First-principles data

With Boltzmann equation in the hybrid HSE06+D3, we obtain for AlSiTe3 [P-31m] (temperature: 300) a HSE06-BTE ⟨κl⟩ at 300 K of 5.47 W/(m·K), a lowest directional lattice thermal conductivity at 300 K from the Boltzmann transport equation with HSE06 of 1.72 W/(m·K), a max/min LTC anisotropy at 300 K (DFT-HSE06 + BTE) of 4.26, a mean frequency-normalised phonon linewidth at 300 K from HSE06 Boltzmann transport of 1.34 % and a κC/(κP + κC) at 300 K (phonon BTE, HSE06) of 2.48 %.

With Boltzmann equation in the hybrid HSE06, we obtain for CuAlTe2 [I-42d] (temperature: 300) a HSE06-BTE ⟨κl⟩ at 300 K of 8.38 W/(m·K), a lowest directional lattice thermal conductivity at 300 K from the Boltzmann transport equation with HSE06 of 8.33 W/(m·K), a max/min LTC anisotropy at 300 K (DFT-HSE06 + BTE) of 1.02, a mean frequency-normalised phonon linewidth at 300 K from HSE06 Boltzmann transport of 1.09 % and a κC/(κP + κC) at 300 K (phonon BTE, HSE06) of 1.25 %. When CuAlTe2 (I-42d) is measured, the thermal conductivity is 5.6 W/(m K) (300 K, less the electrons' part).

With Boltzmann equation in the hybrid HSE06, we obtain for MgCdSe2 [Pmn21] (temperature: 300) a HSE06-BTE ⟨κl⟩ at 300 K of 6.27 W/(m·K), a lowest directional lattice thermal conductivity at 300 K from the Boltzmann transport equation with HSE06 of 5.19 W/(m·K), a max/min LTC anisotropy at 300 K (DFT-HSE06 + BTE) of 1.37, a mean frequency-normalised phonon linewidth at 300 K from HSE06 Boltzmann transport of 1.20 % and a κC/(κP + κC) at 300 K (phonon BTE, HSE06) of 1.00 %.

Calculations on ordered Hf₀.₅Zr₀.₅S₃ [Pm] (temperature: 300) with Boltzmann equation in the hybrid HSE06+D3 yield a HSE06-BTE ⟨κl⟩ at 300 K of 12.84 W/(m·K), a lowest directional lattice thermal conductivity at 300 K from the Boltzmann transport equation with HSE06 of 2.24 W/(m·K), a max/min LTC anisotropy at 300 K (DFT-HSE06 + BTE) of 10.54, a mean frequency-normalised phonon linewidth at 300 K from HSE06 Boltzmann transport of 0.93 % and a κC/(κP + κC) at 300 K (phonon BTE, HSE06) of 0.74 %.

Calculations on NbO(AsO4) [P4/n] (temperature: 300) with Boltzmann equation in the hybrid HSE06 yield a HSE06-BTE ⟨κl⟩ at 300 K of 8.02 W/(m·K), a lowest directional lattice thermal conductivity at 300 K from the Boltzmann transport equation with HSE06 of 4.45 W/(m·K), a max/min LTC anisotropy at 300 K (DFT-HSE06 + BTE) of 2.20, a mean frequency-normalised phonon linewidth at 300 K from HSE06 Boltzmann transport of 1.50 % and a κC/(κP + κC) at 300 K (phonon BTE, HSE06) of 4.00 %.

With Boltzmann equation in the hybrid HSE06, we obtain for Ag₂GeO₃ [P2₁2₁2₁] (temperature: 300) a HSE06-BTE ⟨κl⟩ at 300 K of 1.16 W/(m·K), a lowest directional lattice thermal conductivity at 300 K from the Boltzmann transport equation with HSE06 of 0.91 W/(m·K), a max/min LTC anisotropy at 300 K (DFT-HSE06 + BTE) of 1.51, a mean frequency-normalised phonon linewidth at 300 K from HSE06 Boltzmann transport of 4.87 % and a κC/(κP + κC) at 300 K (phonon BTE, HSE06) of 32.45 %.

With Boltzmann equation in the hybrid HSE06, we obtain for langasite-type TaGa₃Ba₃Si₂O₁₄ (temperature: 300) a HSE06-BTE ⟨κl⟩ at 300 K of 2.75 W/(m·K), a lowest directional lattice thermal conductivity at 300 K from the Boltzmann transport equation with HSE06 of 2.36 W/(m·K), a max/min LTC anisotropy at 300 K (DFT-HSE06 + BTE) of 1.50, a mean frequency-normalised phonon linewidth at 300 K from HSE06 Boltzmann transport of 2.47 % and a κC/(κP + κC) at 300 K (phonon BTE, HSE06) of 13.88 %.

Calculations on GaZnCuTe₃ [Cm] (temperature: 300, grain: 20) with Boltzmann equation in the hybrid HSE06 yield a HSE06-BTE ⟨κl⟩ at 300 K of 9.19 W/(m·K), a lowest directional lattice thermal conductivity at 300 K from the Boltzmann transport equation with HSE06 of 8.23 W/(m·K), a max/min LTC anisotropy at 300 K (DFT-HSE06 + BTE) of 1.24, a mean frequency-normalised phonon linewidth at 300 K from HSE06 Boltzmann transport of 1.20 %, a κC/(κP + κC) at 300 K (phonon BTE, HSE06) of 1.00 % and an orientation-averaged phonon thermal conductivity at 300 K for a crystallite size of 20 nm, calculated with the HSE06 hybrid functional of 2.19 W/(m·K).

With Boltzmann equation in the hybrid HSE06, we obtain for MgSb2O6 [P42/mnm] (temperature: 300) a HSE06-BTE ⟨κl⟩ at 300 K of 28.71 W/(m·K), a lowest directional lattice thermal conductivity at 300 K from the Boltzmann transport equation with HSE06 of 26.98 W/(m·K), a max/min LTC anisotropy at 300 K (DFT-HSE06 + BTE) of 1.19, a mean frequency-normalised phonon linewidth at 300 K from HSE06 Boltzmann transport of 0.74 % and a κC/(κP + κC) at 300 K (phonon BTE, HSE06) of 0.98 %.

Calculations on Fe₂NiO₄ [P4₁22] (temperature: 300, grain: 20) with Boltzmann equation in the hybrid HSE06 (remark: without scattering by spins) yield a HSE06-BTE ⟨κl⟩ at 300 K of 25.18 W/(m·K), a lowest directional lattice thermal conductivity at 300 K from the Boltzmann transport equation with HSE06 of 24.63 W/(m·K), a max/min LTC anisotropy at 300 K (DFT-HSE06 + BTE) of 1.07 and an orientation-averaged phonon thermal conductivity at 300 K for a crystallite size of 20 nm, calculated with the HSE06 hybrid functional of 4.97 W/(m·K). As measured, Fe2NiO4 (Fd-3m) has a thermal conductivity of 12.3 W/(m K) (polycrystal, 93.3% dense, 300 K, laser flash diffusivity).

With Boltzmann equation in the hybrid HSE06, we obtain for Ga₃O₃N [R3̄m] (temperature: 300) a HSE06-BTE ⟨κl⟩ at 300 K of 14.35 W/(m·K), a lowest directional lattice thermal conductivity at 300 K from the Boltzmann transport equation with HSE06 of 14.28 W/(m·K), a max/min LTC anisotropy at 300 K (DFT-HSE06 + BTE) of 1.01, a mean frequency-normalised phonon linewidth at 300 K from HSE06 Boltzmann transport of 2.07 % and a κC/(κP + κC) at 300 K (phonon BTE, HSE06) of 3.57 %.

Calculations on Cr₂Mg₃O₇ [Cmc2₁] (temperature: 300) with Boltzmann equation in the hybrid HSE06 (remark: without scattering by spins) yield a HSE06-BTE ⟨κl⟩ at 300 K of 4.50 W/(m·K), a lowest directional lattice thermal conductivity at 300 K from the Boltzmann transport equation with HSE06 of 3.87 W/(m·K) and a max/min LTC anisotropy at 300 K (DFT-HSE06 + BTE) of 1.26.